Simulation summary

According to vdW-DF, PdPtNi<sub>2</sub> [P4mm] (cell parameters taken from CoPtNi<sub>2</sub>) has a computed bandgap of 0.00 eV. At the PBEsol level, GeSi<sub>2</sub> [C2/m] ((001)-plane biaxial strain: -4.5%, cell clamped out of plane) shows a computed bandgap of 0.00 eV. According to PBEsol, ordered In<sub>0.75</sub>Ga<sub>0.25</sub>N [P6<sub>3</sub>mc] has a computed bandgap of 0.00 eV. According to HSE06@PBE, wurtzite aluminium nitride [P6<sub>3</sub>mc] has a computed bandgap of 5.62 eV. Experiment gives AlN (P63mc) a band gap of 6.2 eV (adamantine, 300 K). According to HSE06@PBE, GaAl<sub>2</sub>N<sub>3</sub> [P3m1] ((10-10)-plane biaxial strain: +1.5%, cell clamped out of plane) has a computed bandgap of 4.02 eV. In the lab, GaAl2N3 (alloy, P63mc) shows a band gap of 4.87 eV (film, optical transmittance and reflectance). According to vdW-DF-C09, diindium trioxide [P3<sub>1</sub>21] has a computed bandgap of 0.15 eV. When In2O3 (bixbyite) is measured, the band gap is 2.7 eV (approximate, at zone centre, ARPES). At the MS2 level, PtCu<sub>4</sub> [R-3m] shows a computed bandgap of 0.00 eV. According to HSEsol, rutile TiO2 [P42/mnm] (+1.2% uniaxial strain along [001]) has a computed bandgap of 3.24 eV. Experiment gives unstrained TiO2 (rutile, P42/mnm) a band gap of 3.02 eV (indirect). At the GW (G₀W₀@LDA) level, cubic hafnium(IV) oxide [Fm-3m] (under 4 GPa) shows a computed bandgap of 5.59 eV. In the lab, HfO2 (P21/c) at ambient pressure shows a band gap of 5.9 eV. According to PBEsol+U, potassium trifluoroferrate(II) [I4/mcm] (remark: doubtful: the run may have ended in a false, metastable or unconverged electronic or spin state) has a computed bandgap of 0.00 eV. At the r2SCAN level, LaCuSTe [P2<sub>1</sub>/c] (under biaxial strain of -0.75% in the (010) plane) shows a computed bandgap of 0.68 eV. According to GFN1-xTB (tight binding), γ-silver monoiodide has a computed bandgap of 2.67 eV. In experiments on it, the band gap is 2.91 eV (sphalerite, 4 K, direct).